{"compound": "white tin (Sn)", "system": "at 1 GPa", "method": "GFN1-xTB (tight binding)", "volume [A^3/atom]": 22.1, "experiment": "Sn (I41/amd) at ambient pressure: volume 27.06 Å³/atom (298 K, diffraction)"}
{"compound": "Zn4Te3S", "space_group": "P-43m", "system": "-0.8% biaxial strain in the (001) plane", "method": "HSE06@PBE", "computed band gap Eg [eV]": 1.95}
{"compound": "Mn9InGa2", "space_group": "P-62m", "system": "-1% biaxial strain in the (0001) plane", "method": "SCAN", "remark": "doubtful", "computed band gap Eg [eV]": 0.00}
{"compound": "KScO2", "space_group": "R-3m", "method": "DFT-LDA", "frequency of the lowest Γ-point optical mode (negative values denote imaginary frequencies) [1/cm]": 135.2}